Computed values

| Formula | Symmetry | System | Theory | Theoretical minimum direct band gap [eV] | expt. |
|---|---|---|---|---|---|
| lonsdaleite (C) | P63/mmc | (0001) surface, 12.5 Å film, hydrogen-capped | HSE06@PBE | 3.018 | bulk C (Fd-3m): smallest direct gap = 7.3 eV (ultraviolet reflectance with Kramers-Kronig analysis) |